Relaxed structures from a DFT study of interstitial Ag in GaP (F-43m)

They can include metastable forms and reference structures, such as a clean host or a free molecule. Learned potentials proposed many of the starting structures, and made any amorphous part.

A periodic cell (AgGa27P27, charge -1), relaxed in DD-RSH-CAM with forces of up to 0.13 eV/Å left:
55
Lattice="-8.178 0 8.178 0 8.178 8.178 -8.178 8.178 0" pbc="T T T"
P -4.136 4.115 4.037
P -6.857 6.841 4.049
P -9.565 9.594 4.014
Ga -2.77 2.746 5.392
Ga -5.493 5.479 5.415
Ga -8.263 8.188 5.389
Ga -2.779 8.177 5.418
Ga -5.59 10.849 5.478
P -9.578 12.307 6.727
P -6.851 4.108 6.779
P -9.615 6.838 6.756
P -4.146 6.844 6.793
P -6.945 9.536 6.79
P -12.326 9.574 6.756
Ga -5.473 2.756 8.14
Ga -8.272 5.462 8.086
Ga -2.724 5.477 8.096
Ga -10.967 8.203 8.112
Ga -5.562 8.221 8.112
Ga -8.258 10.938 8.132
Ga -2.785 10.92 8.145
Ga -5.493 13.639 8.149
P -7.121 7.008 9.31
P -12.193 12.231 9.408
P -9.58 4.096 9.495
P -12.309 6.836 9.497
P -4.142 9.538 9.483
P -15.014 9.561 9.5
P -9.601 9.557 9.468
P -6.857 12.275 9.496
P -9.564 15.017 9.498
Ag -5.251 6.059 10.261
Ga -8.173 2.774 10.865
Ga -10.937 5.473 10.854
Ga -13.658 8.194 10.874
Ga -8.273 8.236 10.855
Ga -2.739 8.224 10.863
Ga -10.905 10.881 10.861
Ga -5.49 10.911 10.855
Ga -8.196 13.645 10.858
Ga -12.679 12.572 11.922
P -9.585 6.836 12.23
P -6.858 9.55 12.216
P -9.537 12.28 12.214
P -12.317 9.546 12.253
P -15.05 12.278 12.269
P -12.237 15.104 12.275
Ga -8.199 5.481 13.577
Ga -5.487 8.204 13.58
Ga -8.196 10.921 13.584
Ga -10.927 13.637 13.602
P -9.588 9.567 14.946
P -12.341 12.266 14.969
P -15.02 15.016 14.956
Ga -8.21 8.208 16.31
